Calculated properties

spinel Cr₂NiO₄ [Fd-3m] was studied in PBE, where its volume equals 10 Å³/atom. As measured, it has a volume of 10.24 Å³/atom (302 K, diffraction).
Within PBE+D3, AuSe [C2/m] is found to have a volume of 22 Å³/atom. In the lab, it shows a volume of 23.02 Å³/atom (diffraction).
Within MS2, orthorhombic C₂Cr₃ is found to have a volume of 9 Å³/atom. Experimentally, C2Cr3 (Pnma) has a volume of 8.98 Å³/atom (diffraction).
Within PBE, Ni2NbAl [Fm-3m] is found to have a volume of 13 Å³/atom.
Within MACE-MPA-0 (a learned potential that was trained on PBE), at its own relaxed structure and not DFT's, F₃Sb [Ama2] is found to have a volume of 19 Å³/atom. Measurements on it find a volume of 16.76 Å³/atom (diffraction).
YAu2 [I4/mmm] was studied in BLYP, where its volume equals 23 Å³/atom.
rock-salt BaSe [Fm-3m] was studied in PBEsol, where its volume equals 35 Å³/atom. When it is measured, the volume is 35.94 Å³/atom (diffraction).
melilite-type Ca₂O₇Si₂Zn was studied in PBE, where its volume equals 13 Å³/atom. Experimentally, it has a volume of 12.80 Å³/atom (diffraction).
LaRu4P12 [Im-3] was studied in HSE06, where its volume equals 15 Å³/atom.
AlPd₂ [Pnma] was studied in BEEF-vdW, where its volume equals 15 Å³/atom.
chalcopyrite AgAlTe₂ was studied in MS2, where its volume equals 30 Å³/atom. As measured, AgAlTe2 (I-42d) has a volume of 29.31 Å³/atom (diffraction).
AgHf [P4/nmm] was studied in HSE06, where its volume equals 19 Å³/atom.
Within optB86b-vdW, δ-S₃Y₂ is found to have a volume of 23 Å³/atom. When it is measured, the volume is 23.57 Å³/atom (293 K, diffraction).
Within r2SCAN+D3, YGa [Cmcm] is found to have a volume of 24 Å³/atom. When YGa (Cmcm) is measured, the volume is 23.79 Å³/atom (diffraction).
MnP-type IrSi [Pnma] was studied in PBEsol, where its volume equals 14 Å³/atom. As measured, it has a volume of 13.99 Å³/atom (diffraction).
Within r2SCAN+D3, F₄MgSr [P2₁] is found to have a volume of 13 Å³/atom. Experimentally, it has a volume of 13.20 Å³/atom (150 K, diffraction).
Within SCAN, spinel CuRh2S4 [Fd-3m] is found to have a volume of 17 Å³/atom. Measurements on it find a volume of 16.76 Å³/atom (diffraction).
Within r2SCANh, Eu₂Ge₂OS₆Zn [P-42₁m] is found to have a volume of 23 Å³/atom.
Within r2SCAN+D4, Re₄Si₇ [Cm] is found to have a volume of 14 Å³/atom.
Ag₅IO₆ [R-3c] was studied in PBE, where its volume equals 14 Å³/atom. Experiment gives it a volume of 13.63 Å³/atom (diffraction).
BaSn2S5 [Pccn] was studied in LDA, where its volume equals 24 Å³/atom. In experiments on BaSn2S5 (Pccn), the volume is 25.21 Å³/atom (293 K, diffraction).
MoPt2-type Pt₂V was studied in OFR2, where its volume equals 14 Å³/atom. In experiments on it, the volume is 14.39 Å³/atom (diffraction).
ClNa₃O₄W [P4/nmm] was studied in AM05, where its volume equals 17 Å³/atom. In experiments on it, the volume is 16.83 Å³/atom (293 K, diffraction).
Within HSE06+D3, alpha-As₂BaZn₂ [Pnma] is found to have a volume of 22 Å³/atom. Experiment gives it a volume of 23.19 Å³/atom (diffraction).
Co₃V [P6₃/mmc] was studied in HSEsol, where its volume equals 12 Å³/atom. When Co3V (P6/mmm) is measured, the volume is 11.21 Å³/atom (diffraction).
fluorite-type H₂La [Fm-3m] was studied in r2SCAN0, where its volume equals 15 Å³/atom. Experiment gives it a volume of 15.09 Å³/atom (diffraction).
cubic O₇P₂Si [Pa-3] was studied in r2SCAN, where its volume equals 11 Å³/atom. Measurements on O7P2Si (P21/c) find a volume of 10.88 Å³/atom (diffraction).
Within r2SCAN, trigonal Ge₂Sr is found to have a volume of 25 Å³/atom. As measured, Ge2Sr (P-3m1) has a volume of 25.11 Å³/atom (diffraction).
B₃Cd₄GdO₁₀ [Cm] was studied in rVV10, where its volume equals 12 Å³/atom. In experiments on it, the volume is 12.04 Å³/atom (293 K, diffraction).
Within MS2, potassium blue bronze (K₃Mo₁₀O₃₀) is found to have a volume of 14 Å³/atom. As measured, it has a volume of 14.08 Å³/atom (diffraction).
Within revTPSS, CeIn₃ [Pm-3m] is found to have a volume of 25 Å³/atom. Experimentally, CeIn3 (Pm-3m) has a volume of 25.80 Å³/atom (diffraction).
ε-Cu3Sn [Cmcm] was studied in OFR2, where its volume equals 14 Å³/atom. In experiments on it, the volume is 14.29 Å³/atom (293 K, diffraction).